Simulation summary

crystal; symmetry; case; method; remark; result; measured
ZnCd3S2Se2; P1, No. 1; neutral vacant cadmium site (next to 2 S and 2 Se), 32-atom host supercell, chemical potentials taken from the elemental phases; PBE; -; formation enthalpy 3.48 eV; -
orthorhombic MgSiN2; Pna21; (010) surface, 13.0 Å film; PBE; -; surface energy 1.93 J m⁻²; -
rutile GeO2; P42/mnm; (001) surface, 5.8 Å film; PBE; -; electron affinity χ 5.83 eV; -
Hf2SSe2Te; P3m1, No. 156; chlorine atom occupying a sulfur lattice site, 11.1% Cl substitution; r²SCAN+D3(BJ); doubtful; N(E) within ~0.4 eV of E_F 0.174 states/eV per atom; -
Sn2RbKO3; R-3m, No. 166; -; PBEsol; -; heat of formation -1.48 eV/atom; -
NiPd2IrGe2; P-4m2, No. 115; neutral vacant palladium site, 24-atom host supercell, chemical potentials taken from the elemental phases; MACE-MPA-0 (machine-learned potential); -; formation enthalpy 1.05 eV; -
CsHSO4; P21/c; -; mBJ; -; "computed largest eigenvalue gap in the neighborhood of the Fermi level 8.643 eV; computed highest occupied to lowest unoccupied eigenvalue gap 8.643 eV"; -
TaNaN2; R-3m, No. 166; (11-20) face, 6.2 Å thick layer; r2SCAN; -; surface energy 1.51 J m⁻²; -
AlScInYO6; R3, No. 146; zinc atom occupying an aluminum lattice site, 1 in every 4 substituted; PBEsol; -; substitution energy 6.00 eV; -
In6PN5; P31m, No. 157; (10-10) face, 5.5 Å thick layer; PBEsol; -; "average nearest-neighbor distance ⟨d_NN⟩ 2.119 Å; film thickness measured between the outermost atomic centers 3.798 Å; smallest interatomic separation 2.052 Å"; -
MoTaC2; P-6m2, No. 187; neutral vacant molybdenum site, 36-site supercell; r2SCAN; -; "average displacement of first-nearest-neighbor atoms away from the defect site 0.175 Å; largest displacement magnitude among host-lattice atoms 0.198 Å"; -
NbMo2; P-3m1; (10-10) surface, 10.5 Å film; WC; doubtful: it includes the strain energy of another functional's geometry; surface energy 2.65 J m⁻²; -
ZrHfSi2O8; I-4, No. 82; neutral vacant silicon site (site 2 of 2), 24-site supercell; PBEsol; -; "net spin magnetisation per cell 4 μB; maximum site-projected spin moment 0.645 μB"; -
Co2RuV3Si3; Imm2, No. 44; (100) face, 5.8 Å thick layer; PBEsol; -; "average nearest-neighbor distance ⟨d_NN⟩ 2.278 Å; film thickness measured between the outermost atomic centers 4.073 Å; smallest interatomic separation 2.192 Å"; -
Sn4SiGe3O16; Immm, No. 71; -; rigid-ion Morse (force field); -; "Voigt–Reuss–Hill shear modulus 132.2 GPa; E_VRH 337.2 GPa; maximum zone-centre phonon frequency ω_max of the modelled cell 926.8 cm^-1; mixing energy relative to SnGeO4 and SnSiO4 in the Cmmm structure 4.472 meV/atom"; -
SrAl4; I4/mmm; In substituting for Al (4-fold site), 1 in 20; PBEsol; -; "lattice parameter a 4.440 Å; lattice parameter c 11.21 Å; average distance from the dopant site to its 4 nearest neighbors 2.749 Å; atomic volume change ΔΩ/Ω_0 1.378 %"; -
K2Sb4S7; C2/c, No. 15; -; r2SCAN; -; "lattice parameter a 10.21 Å; cell length b 8.063 Å; lattice parameter c 17.73 Å"; a = 10.13, b = 7.95, c = 17.63 Å (crystal structure determination, on the paper's own axes)
HfTiSi4; Amm2; (010) surface, 7.2 Å film; PBE; -; "average nearest-neighbor distance ⟨d_NN⟩ 2.497 Å; film thickness measured between the outermost atomic centers 6.034 Å; smallest interatomic separation 2.370 Å"; -
magnesium germanium nitride; R-3m, No. 166; carbon atom occupying a nitrogen lattice site, 1 in every 14 substituted; r2SCAN; -; "net spin magnetisation per cell 1 μB; maximum site-projected spin moment 0.349 μB"; -
HgCdSeTe; P3m1, No. 156; -; Stillinger-Weber (force field); without LO-TO splitting; highest Γ-point phonon frequency 223 cm^-1; -
ZnCdSe2; P3m1, No. 156; -; HSE06@PBE; -; computed minimum direct energy gap 1.621 eV; ZnCdSe2 (alloy, F-43m): band gap = 2.1 eV (experimental value quoted from Adachi's 2009 compilation)
AgLi3H4F8; R-3m, No. 166; -; vdW-DF2; -; V/N 10.7 Å^3/atom; -
cesium lead trichloride; R3m, No. 160; -; HSE06; -; computed energy gap 2.67 eV; -
Zn2SiGeAs4; I-4, No. 82; indium atom occupying a silicon lattice site, 1 in every 4 substituted; PBE; -; substitution energy 0.49 eV; -
FeMn; Pm-3m, No. 221; (110) face, 5.9 Å thick layer; LDA; -; "N(E) within ~0.2 eV of E_F 1.736 states/eV per atom; spin polarization near the Fermi level 32.15 %; maximum site-projected spin moment 1.690 μB"; -
Tl3SbS3; R3m, No. 160; neutral vacant antimony site, 28-atom host supercell, chemical potentials taken from the elemental phases; PET-MAD-S 1.6 (machine-learned potential); -; formation enthalpy 3.21 eV; -
gamma-TaNO; -; (001) face, 12.8 Å thick layer; PBE; -; electron affinity χ 4.37 eV; -
NaK4Cl5; R-3m, No. 166; -; PBE; -; "computed largest eigenvalue gap in the neighborhood of the Fermi level 4.949 eV; computed highest occupied to lowest unoccupied eigenvalue gap 4.949 eV"; -
L11 CoPt; -; -; PBE; -; "N(E) within ~0.2 eV of E_F 1.101 states/eV per atom; mean magnitude of the group velocity on the Fermi surface 3.781 10⁵ m/s; spin polarization near the Fermi level -66.65 %; maximum site-projected spin moment 1.905 μB"; CoPt (P4/mmm): ordered moment = 1.7 μB (for Co, on a powder)
VW2TiO8; Cm, No. 8; -; PBEsol; doubtful: the cell and its end members may not have kept one structure; mixing energy relative to Ti3VO8 and W3VO8 in the Cm structure -40.19 meV/atom; -
VCsAs2Te7; C2, No. 5; -; PBE; -; computed energy gap 0.00 eV; -
Sc4ZnMgO8; F-43m, No. 216; -; SevenNet-l3i5 (machine-learned potential); -; "Voigt–Reuss–Hill shear modulus 67.78 GPa; E_VRH 175.3 GPa; elastic stiffness coefficient c11 209.7 GPa; elastic stiffness coefficient c12 106.6 GPa; elastic stiffness coefficient c44 81.41 GPa; maximum zone-centre phonon frequency ω_max of the modelled cell 588.2 cm^-1"; -